{"formula": "Na4AuIBrCl", "sg": "P2/m", "xc": "LDA", "atomic volume [Å3/atom]": 24.6}
{"formula": "Al4Sb3As", "sg": "R-3m", "case": "P = 6 GPa", "xc": "AM05", "atomic volume [Å3/atom]": 20.2}
{"formula": "YGaN2", "sg": "P-4m2", "xc": "AM05", "bulk elastic modulus [GPa]": 131}
{"formula": "CaMn2P2", "sg": "P-3m1", "case": "+1.5% uniaxial strain along [0001], other dimensions held", "xc": "TPSS", "remark": "doubtful", "total energy per atom referenced to zero strain [meV per atom]": 1.741, "σ_uniaxial (tensile > 0) [GPa]": 2.410}
{"formula": "Sr2CuO3", "sg": "Immm", "case": "(010) biaxial strain, ε = -2%", "xc": "LDA", "average DOS within approximately ±0.2 eV of the Fermi level [states/eV per atom]": 0.109, "total energy per atom referenced to zero strain [meV per atom]": 8.538, "mean biaxial stress (tension positive) [GPa]": -5.199}
{"formula": "Cs2SeN2", "sg": "R-3m", "xc": "GGA-PBEsol", "C13 [GPa]": 6.02, "C33 [GPa]": 39.30, "C44 [GPa]": 8.62, "νH": 0.251, "polycrystalline longitudinal sound velocity [km/s]": 2.546, "vt (polycrystal) [km/s]": 1.468}
{"formula": "Zr5Zn", "sg": "P4/mmm", "xc": "PET-MAD-S 1.6 (machine-learned potential)", "formation energy per atom [eV per atom]": -0.08}
{"formula": "Na2PbSnCl6", "sg": "R3", "xc": "LDA", "formation energy per atom [eV per atom]": -1.52}
{"formula": "KCO3", "sg": "R-3c", "xc": "SevenNet-0 (machine-learned potential)", "G_VRH [GPa]": 6.28, "Hill Young's modulus EH [GPa]": 16.88, "C11 [GPa]": 32.76, "C12 [GPa]": 15.36, "C13 [GPa]": 14.82, "C33 [GPa]": 17.25}
{"formula": "PtPdAgGa", "sg": "P4mm", "xc": "r²SCAN", "atomic volume [Å3/atom]": 15.3}
{"formula": "Cs2KLa3Te6", "sg": "C2/m", "xc": "r²SCAN", "formation energy per atom [eV per atom]": -1.76}
{"formula": "pyrite-type PtSb2", "sg": "Pa-3", "case": "-0.75% biaxial strain in the (001) plane", "experiment": "unstrained PtSb2 (Pa-3): volume = 22.28 Å³/atom (diffraction)", "xc": "GGA-PBEsol", "atomic volume [Å3/atom]": 22.2}
{"formula": "TaPt8", "sg": "I4/mmm", "case": "+0.8% uniaxial strain along [100]", "xc": "GGA-PBEsol", "remark": "without LO-TO splitting", "highest phonon wavenumber at q = 0 (without LO–TO splitting) [cm⁻¹]": 179}
{"formula": "Ba3Pd3Zn3CdSi2", "sg": "Cm", "xc": "GGA-PBEsol", "calculated E_gap [eV]": 0.00}
{"formula": "K2PbSnSb2", "sg": "P3m1", "case": "in the K2PbSnAs2 lattice", "xc": "r²SCAN", "average nearest-neighbor distance [Å]": 3.032, "avg. NN distance at the Sb site (3 neighbors) [Å]": 2.858}
{"formula": "MgAs2", "sg": "I4122", "case": "sheared by +1.8% between the [110] and [001] axes", "xc": "rSCAN", "total energy per atom referenced to zero strain [meV per atom]": 0.655, "shear component of the stress tensor [GPa]": 0.483}